Calculated properties

Q: What does PBE+D4 give for ordered GaP0.5As0.5 [P-4m2, no. 115]?
A: The C33 is 121.0 GPa, the C44 is 61.12 GPa, the ν_VRH is 0.244, the empirically predicted hardness HV is 7.226 GPa, the longitudinal sound velocity vl (polycrystalline) is 5.442 km/s and the transverse elastic wave velocity in the polycrystal is 3.165 km/s.

Q: What does HSE06@PBE give for Au2PbS3 [Cc, no. 9]?
A: The calculated Eg is 0.86 eV.

Task: estimate the DFT-PBE result for ordered Sn0.5Ge0.5 [R-3m, no. 166] (+2% biaxial strain in the (0001) plane).
Answer: electronic DOS in a window of about ±0.2 eV centered on the Fermi energy 0.182 states/eV per atom and ⟨vF⟩ 4.882 10⁵ m/s

Task: estimate the MACE-MPA-0 (machine-learned potential) result for MnCoSb4 [P2/m] (+2% uniaxial strain along [100]).
Answer: ΔE vs. the undeformed cell 2.007 meV atom⁻¹ and applied uniaxial stress (σ > 0 for tension) 1.579 GPa

Task: estimate the r2SCAN+rVV10 result for wurtzite aluminum antimonide.
Answer: average volume per atom 29.3 Å³ per atom
In experiments on AlSb (F-43m), the volume is 28.86 Å³/atom (diffraction).

Q: What does LAK give for Ba2HfNbO6 [P4/mmm, no. 123]?
A: The electronic DOS in a window of about ±0.2 eV centered on the Fermi energy is 0.249 states/eV per atom.

Task: estimate the PET-MAD-S 1.6 (machine-learned potential) result for Pb2Sn8Se5Te5 [Cm].
Answer: formation energy -0.40 eV/atom

Task: estimate the EAM (force field) result for CoCu2Al [R-3m, no. 166].
Answer: lowest q = 0 optical phonon frequency ν_opt (minus sign if imaginary) 69.82 cm^-1